Computed values

SevenNet-l3i5 (machine-learned potential) predicts that HgTe2Zn [P3m1, trigonal] has a V/N of 33.2 Å^3/atom.
PBE+D3(BJ) gives PtSnTe4 [P2/m, monoclinic] (under uniaxial strain of +2% in the [010] direction) a V/N of 27.1 Å^3/atom.
rev-vdW-DF2 gives Zr2TiMoSe8 [P2/m] a V/N of 22.7 Å^3/atom.
PET-OMAD-S (machine-learned potential) gives wurtzite AsIn [P6_3mc, hexagonal] (+3% (0001) biaxial strain) a V/N of 29.5 Å^3/atom. In the lab, unstrained AsIn (F-43m) shows a volume of 27.79 Å³/atom (diffraction).
PET-OMat-S (machine-learned potential) predicts that CoMnNi2 [Pmm2, orthorhombic] (-4.5% (001) biaxial strain) has a V/N of 10.7 Å^3/atom.
GGA-PBEsol predicts that GePd2Ru2Si [P-6m2, hexagonal] has a V/N of 13.7 Å^3/atom.
SevenNet-0 (machine-learned potential) predicts that Ta2NbN3 [Cm] has a V/N of 11.0 Å^3/atom.
PBE+U gives Cr2F10Mg [C2, monoclinic] a V/N of 13.6 Å^3/atom.
GGA-PBEsol predicts that rutile F2Mg has a V/N of 10.9 Å^3/atom. As measured, it has a volume of 10.87 Å³/atom (diffraction).
GGA-PBE gives La4Mn3Sb8 [P-4m2] a V/N of 27.5 Å^3/atom.
MEAM (force field) predicts that MnFe2Ni9 [P4/mmm] (+0.75% biaxial strain in the (001) plane) has a V/N of 11.3 Å^3/atom.
GGA-PBE gives Zr2Fe3Ge [P63/mmc] a V/N of 14.8 Å^3/atom.
GGA-PBE gives CoCuPt [F-43m, cubic] a V/N of 15.0 Å^3/atom.
GGA-PBEsol gives Cs2HgTe2 [Pbam, orthorhombic] a V/N of 46.9 Å^3/atom.
GGA-PBE predicts that HfOS [P2_13, cubic] has a V/N of 15.4 Å^3/atom.
AM05 gives GeO3Sn [Amm2, orthorhombic] (P = 2.5 GPa) a V/N of 13.5 Å^3/atom.
GGA-PBE gives Al3C5Zr3 [P6_3/mmc, hexagonal] (under uniaxial strain of -0.5% in the [1-100] direction) a V/N of 12.2 Å^3/atom.
DFT-LDA predicts that In2PI [P-6m2] (at 1 GPa) has a V/N of 33.5 Å^3/atom.
rigid-ion Morse (force field) gives MgO3Zn2 [C2/m, monoclinic] a V/N of 9.2 Å^3/atom.
rev-vdW-DF2 gives Mo3NbS6Se6W2 [P-62m, hexagonal] (under uniaxial strain of -1.5% in the [0001] direction) a V/N of 19.0 Å^3/atom.
MACE-MPA-0 (machine-learned potential) predicts that GeSiZr2 [Pmmm, orthorhombic] has a V/N of 18.7 Å^3/atom.
GGA-PBEsol predicts that Mn2OS [P-6m2] (at 10 GPa) has a V/N of 10.0 Å^3/atom.
GGA-PBE gives Zr2GeSiO8 [I-4] a V/N of 10.4 Å^3/atom.
rev-vdW-DF2 predicts that SnO [Cmce] (started as Cmc21) has a V/N of 18.0 Å^3/atom. As measured, SnO (P4/nmm) has a volume of 17.48 Å³/atom (diffraction).
GGA-PBEsol gives Al3As3N8 [Pm] a V/N of 11.8 Å^3/atom.
r²SCAN predicts that O6SnTi2 [C2, monoclinic] (-1% (001) biaxial strain) has a V/N of 17.4 Å^3/atom.
r²SCAN gives GeSi [Ama2, orthorhombic] (under uniaxial strain of +1.6% in the [100] direction) a V/N of 21.5 Å^3/atom.
SevenNet-l3i5 (machine-learned potential) gives AlGa2In3N6 [Cm, monoclinic] (P = 4 GPa) a V/N of 13.3 Å^3/atom.
MEAM (force field) predicts that MoPt2-type Ni2V (-0.5% (100) biaxial strain) (remark: doubtful: it relaxed to a cell whose proportions differ from the given one's by over 8%) has a V/N of 12.1 Å^3/atom. When unstrained Ni2V (Immm) is measured, the volume is 11.57 Å³/atom (diffraction).
GGA-PBEsol predicts that Mo3N4Zr [P-3m1, trigonal] (P3m1 ordered phase, 12% dissimilar pairs) has a V/N of 10.3 Å^3/atom.
PET-OMat-S (machine-learned potential) predicts that HfO8Ti2W [Pmmm, orthorhombic] has a V/N of 11.7 Å^3/atom.
GFN1-xTB (tight binding) gives γ-Si3N4 [Fd-3m] (-1.2% biaxial strain in the (001) plane) a V/N of 8.9 Å^3/atom. As measured, unstrained Si3N4 (P63/m) has a volume of 10.39 Å³/atom (150 K, diffraction).